Simulation summary

PET-OMat-S (machine-learned potential) gives Cd₂SnSe₂Te (#139) an enthalpy of formation of -0.4 eV per atom.
r²SCAN+D3(BJ) gives CuAu-ordered Ga2SbAs (P-4m2) a volume per atom of 25 A^3/atom.
rev-vdW-DF2 gives AlB₅N₅P (#156) a volume per atom of 9 A^3/atom.
PBE+D3(BJ) predicts that CdHgBr₂I₂ (#115) has an enthalpy of formation of -0.8 eV per atom.
As measured, Ti (P63/mmc) has a shear modulus of 44.8 GPa (99.0% Ti), a Young's modulus of 110 GPa (annealed), a C11 of 162 GPa (hcp, single crystal), a C12 of 92 GPa (hcp, single crystal, 298 K), a C13 of 66 GPa (experimental value quoted from Landolt-Börnstein) and a C33 of 181 GPa (α (hcp), single crystal, 298 K). EAM (force field) predicts that α-Ti (P63/mmc) has a Voigt–Reuss–Hill shear modulus of 37.46 GPa, an isotropic Young's modulus in the Voigt–Reuss–Hill (VRH) scheme of 100.5 GPa, a C11 of 148.6 GPa, a C12 of 88.93 GPa, a C13 of 68.44 GPa and a C33 of 202.3 GPa.
r²SCAN+rVV10 predicts that In₃GaPSb₃ (#25) (+1.2% strain applied along the [001] axis) has a volume per atom of 31 A^3/atom.
PBE predicts that BaMgS₂ (#166) has a mass density of 3.747 g/cm^3, a mean distance to the closest neighbouring atom of 2.843 Å, a lattice parameter a of 4.129 Å, a lattice constant c of 20.33 Å and a mean distance d_avg of the 6 nearest atoms from the Ba site of 3.124 Å.
Experimentally, MgCd (Pmma) has a volume of 21.31 Å³/atom (diffraction). MACE-MPA-0 (machine-learned potential) predicts that MgCd (#221) has a volume per atom of 21 A^3/atom.
PBE predicts that Ga₆Al₂NP₇ (#6) (+0.8% (100) biaxial strain) has a calculated band-gap energy of 0.8 eV.
PBEsol predicts that LuAgV4O12 (P-1) (+0.5% biaxial strain in the (001) plane) (remark: doubtful) has a conduction-band effective mass of 2.48 m0.
PBEsol predicts that TaW (#156) has an enthalpy of formation of 0.3 eV per atom.
PW91 predicts that TiW (#221) (-2.4% strain applied along the [111] axis) has an average DOS within approximately ±0.2 eV of the Fermi level of 1.674 states/eV per atom and a ⟨v_F⟩ of 4.408 10⁵ m/s.
r²SCAN+rVV10 predicts that Ca₂BiNbO₆ (#38) (at the lattice parameters of Sr₂BiNbO₆) (remark: doubtful) has a m_h* (harmonic average over directions) of 1.800 m0.
PBE predicts that BaCaLuAsO₆ (#216) has a mass density of 6.606 g/cm^3, a mean distance to the closest neighbouring atom of 2.098 Å, a lattice parameter a of 8.073 Å and a mean distance d_avg of the 6 nearest atoms from the Lu site of 2.165 Å.
SCAN predicts that PbSnPF (#38) has an average DOS within approximately ±0.2 eV of the Fermi level of 0.190 states/eV per atom and a ⟨v_F⟩ of 4.877 10⁵ m/s.
rSCAN predicts that Ta₃TiP₄ (#221) has a volume per atom of 16 A^3/atom.
PBEsol gives LaVZn₂ (#123) (remark: not the ground state) a mass density of 7.098 g/cm^3, a mean distance to the closest neighbouring atom of 2.732 Å, a lattice parameter a of 3.302 Å, a lattice constant c of 6.879 Å and a mean distance d_avg of the 8 nearest atoms from the V site of 2.658 Å.
In experiments on AsI3 (R-3) at ambient pressure, the volume is 40.19 Å³/atom (diffraction). PET-MAD-S 1.6+D3(BJ) (machine-learned potential) gives arsenous iodide (#148) (under 1.5 GPa) a volume per atom of 34 A^3/atom.
When Pt (Fm-3m) is measured, the shear modulus is 64.1 GPa, the Young's modulus is 171 GPa (fcc, 293 K, static), the C11 is 346.7 GPa (fcc, 298 K), the C12 is 251 GPa (cubic, single crystal, 298 K) and the C44 is 76.5 GPa (fcc). PET-OMAD-S (machine-learned potential) predicts that fcc platinum has a Voigt–Reuss–Hill shear modulus of 39.66 GPa, an isotropic Young's modulus in the Voigt–Reuss–Hill (VRH) scheme of 113.3 GPa, a C11 of 296.9 GPa, a C12 of 246.9 GPa and a C44 of 54.09 GPa.
In the lab, unstrained Na6ZnSn2 (C2/m) shows a volume of 28.26 Å³/atom (293 K, diffraction). r2SCAN gives Na₆ZnSn₂ (#12) (-1.6% (010) biaxial strain) a volume per atom of 27 A^3/atom.
In the lab, unstrained LaAlO3 (perovskite, R-3c) shows a band gap of 5.6 eV. GW (G₀W₀@PBE) gives cubic LaAlO3 (Pm-3m) (+2% biaxial strain in the (111) plane) a calculated band-gap energy of 4.7 eV.
PBE predicts that GaAl₃N₄ (#6) (-1% strain applied along the [100] axis) has a m_h* (harmonic average over directions) of 0.667 m0, a strain energy E_s of 1.156 meV atom⁻¹ and a uniaxial normal stress (compression negative) of -3.265 GPa.
PBE gives Ag4PdNiSn2 (P-4m2) (+3% shear strain between [001] and [110]) a strain energy E_s of 2.288 meV atom⁻¹ and a σ_shear of 1.347 GPa.
rigid-ion Morse (force field) predicts that MgZnSn₂O₆ (#6) (+0.5% strain applied along the [010] axis) has a volume per atom of 12 A^3/atom.